Formula & Space group & System & Method & Remark & Result & lab value \\
\hline
tetragonal CoAl4 & No. 87 & - & PET-OMat-S (machine-learned potential) & - & ΔH_f -0.17 eV atom⁻¹ & CoAl4 (phase not stated): formation enthalpy = -38.5 kcal/mol, or -0.334 eV/atom (298 K) \\
alpha-germanium(II) selenide & No. 62 & 2D form, 2 layers & rev-vdW-DF2 & - & CBM depth below vacuum 3.72 eV & GeSe (Pnma): electron affinity = 4.27 eV (ionisation energy less the band gap) \\
orthorhombic NbW & No. 65 & - & DFT (PBEsol) & - & volume 16.4 A^3/atom & - \\
A7 elemental antimony & - & neutral H interstitial, 32-atom cell, from the pure elements & MACE-MPA-0 (machine-learned potential) & doubtful: it relaxed to a cell whose proportions differ from the given one's by over 8% & ΔE_f 0.73 eV & - \\